{"compound": "triclinic ordered K₀.₅Na₀.₅AlSiO₄", "space_group": "P1", "method": "DFT (r2SCAN)", "V/N [A^3/atom]": 13.6}
{"compound": "triclinic NiIrH₆", "space_group": "P1̄", "method": "DFT (r2SCAN)", "V/N [A^3/atom]": 6.7}
{"compound": "orthorhombic KF₃", "space_group": "Pnnm", "method": "r2SCAN+rVV10", "V/N [A^3/atom]": 16.2}
{"compound": "tetragonal Li₇Ag₂As₃", "space_group": "I4̄m2", "method": "hybrid DFT (HSE06)", "V/N [A^3/atom]": 15.1}
{"compound": "triclinic LaBr₃(ClO₂)₂", "space_group": "P1̄", "method": "r2SCAN+rVV10", "V/N [A^3/atom]": 21.0}
{"compound": "trigonal AlGeS₃", "space_group": "P3̄1m", "method": "r2SCAN+D4", "V/N [A^3/atom]": 20.4}
{"compound": "C49 hafnium digermanide", "method": "DFT (r2SCAN)", "V/N [A^3/atom]": 17.8, "observed": "volume = 18.03 Å³/atom (diffraction)"}
{"compound": "trigonal ordered CaMn₂As₁.₅P₀.₅", "space_group": "P3̄m1", "method": "r2SCAN+rVV10", "V/N [A^3/atom]": 20.8}
{"compound": "beta-sodium azide", "method": "r2SCAN+rVV10", "V/N [A^3/atom]": 14.0}
{"compound": "monoclinic Ba₂CdWO₆", "space_group": "C2/m", "method": "hybrid DFT (HSE06)", "V/N [A^3/atom]": 14.6}
{"compound": "monoclinic Berthollet's salt", "space_group": "P2₁/m", "method": "hybrid DFT (HSE06)", "V/N [A^3/atom]": 18.1, "observed": "volume = 17.05 Å³/atom (diffraction)"}
{"compound": "cubic VCuBe₄", "space_group": "F4̄3m", "method": "DFT (r2SCAN)", "V/N [A^3/atom]": 9.7}
{"compound": "LiPd", "space_group": "P-6m2", "method": "DFT (r2SCAN)", "V/N [A^3/atom]": 13.7, "observed": "volume = 13.85 Å³/atom (diffraction)"}
{"compound": "Tl3SbTe3", "space_group": "P1", "method": "r2SCAN+rVV10", "V/N [A^3/atom]": 34.6}
{"compound": "tetragonal Nb₂GaSb₃", "space_group": "P4̄m2", "method": "DFT (r2SCAN)", "V/N [A^3/atom]": 20.4}
{"compound": "monoclinic Hg₂(OH)Cl", "space_group": "Cm", "method": "DFT (r2SCAN)", "V/N [A^3/atom]": 21.1}
{"compound": "orthorhombic Si(NH₂)₂", "space_group": "Cmc2₁", "method": "r2SCAN+rVV10", "V/N [A^3/atom]": 8.9}
{"compound": "orthorhombic BiCdO₂I", "space_group": "Cmcm", "method": "r2SCAN+rVV10", "V/N [A^3/atom]": 20.6}
{"compound": "CaBi", "space_group": "P63/mmc", "method": "DFT (PBE)", "V/N [A^3/atom]": 35.3}
{"compound": "CaZrF6", "space_group": "P42/mcm", "method": "PBE0", "V/N [A^3/atom]": 13.0}
{"compound": "tetragonal AuBr₂Cl", "space_group": "I4/mcm", "method": "r2SCAN+rVV10", "V/N [A^3/atom]": 29.6}
{"compound": "hexagonal Zr₆NiAl₂", "space_group": "P6̄2m", "method": "DFT (r2SCAN)", "V/N [A^3/atom]": 20.3}
{"compound": "tetragonal KSn₂I₄Br", "space_group": "I4/mcm", "method": "r2SCAN+rVV10", "V/N [A^3/atom]": 35.8}
{"compound": "Sc2Mo3Si4", "space_group": "Pnma", "method": "DFT (r2SCAN)", "V/N [A^3/atom]": 15.5}